Calculations on CuSc$_2$Al$_3$O$_8$ in P1, no. 1 with GGA-PBE (remark: doubtful) yield a harmonic average of the effective mass of holes over crystal directions of 6.295 m₀.
With MACE-MPA-0+D3(BJ) (machine-learned potential), we obtain for tausonite (strontium titanium trioxide) (remark: without LO-TO splitting) a highest phonon wavenumber at q = 0 (without LO–TO splitting) of 520 cm-1. Experimentally, it has a highest zone-centre phonon of 546.1 cm⁻¹ (cubic perovskite, single crystal, 300 K, FTIR reflectivity).
Calculations on NdCo₄B in P6/mmm, No. 191 with GGA-PBE yield an a-axis length of 5.101 Å and a lattice constant c of 6.820 Å. In experiments on it, a = 5.079 Å (CeCo4B type, 298 K).
With GGA-PBE, we obtain for Mn$_2$FeGe in Ama2, no. 40 (-3% uniaxial strain along [001]) a magnetic moment per atom of 1.22 μB per atom.
Calculations on Lu$_2$GaP$_3$ in P$\bar{6}$m2, no. 187 with LDA (remark: doubtful: the cell is unstable against strain in DFT) yield a C11 of 156.6 GPa, a C12 of 56.15 GPa, a C13 of 59.10 GPa, a C33 of 186.4 GPa and a C44 of -360.2 GPa.
Calculations on RbAgIn2Br8 in P-1 (at 1 GPa) with GLLB-SC yield a conduction-band effective mass of 0.41 m₀.
Calculations on Mg$_2$Zn$_2$TeSe$_3$ in R3m, no. 160 with PBE0 yield a computed band gap of 2.18 eV.
With GGA-PBE, we obtain for pyrochlore lanthanum dititanate in Fd$\bar{3}$m, no. 227 a computed direct band gap of 2.865 eV. As measured, La2Ti2O7 (monoclinic perovskite, P21) has a band gap of 3.8 eV.
With PET-MAD-S 1.6 (machine-learned potential), we obtain for dilithium oxide in Pn$\bar{3}$m, no. 224 (remark: without LO-TO splitting) a highest phonon wavenumber at q = 0 (without LO–TO splitting) of 770 cm-1. In the lab, Li2O (antifluorite, Fm-3m) shows a highest zone-centre phonon of 520 cm⁻¹ (powder, Raman spectroscopy).
With PET-OMat-S (machine-learned potential), we obtain for copper iron diselenide in P3m1, no. 156 a cell volume per atom of 21.4 Å³/atom. Experimentally, CuFeSe2 (P-42c) has a volume of 21.12 Å³/atom (diffraction).
Calculations on ScGaO$_3$ in R32, no. 155 with GGA-PBEsol yield a cell volume per atom of 10.6 Å³/atom.
Calculations on ordered Ge$_{0.375}$Si$_{0.625}$ in Amm2, no. 38 (-2% biaxial strain in the (100) plane) with GGA-PBEsol yield a maximum first-shell bond length around germanium of 2.402 Å and an ε$_{zz}$ (z normal to the (100) plane) of 1.135 %.
Calculations on TiVSi$_4$ in F222, no. 22 (-3.6% biaxial strain in the (100) plane, other dimensions held) with GGA-PBE yield a computed band gap of 0.00 eV.
With PET-OMAD-S (machine-learned potential), we obtain for GeSi3 in R3m (at 4 GPa) (remark: without LO-TO splitting) a highest phonon wavenumber at q = 0 (without LO–TO splitting) of 513 cm-1. When Si0.75Ge0.25 (diamond-type random alloy, Fd-3m) is measured, the highest zone-centre phonon is 502 cm⁻¹ (film, 300 K, Raman scattering).
Calculations on A15 V$_3$Sb with GGA-PBE (remark: doubtful) yield a mean density of states in a window of roughly ±0.2 eV centred on E$_F$ of 0.592 states/eV per atom.
Calculations on ordered Mg$_{0.5}$Zn$_{0.5}$Cu$_3$ in P4/mmm, no. 123 (-0.8% biaxial strain in the (110) plane) with CHGNet 0.3.0 (machine-learned potential) yield a strain energy of 0.709 meV atom⁻¹ and an average in-plane stress (σ$_{xx}$ + σ$_{yy}$)/2 (tensile > 0) of -1.083 GPa.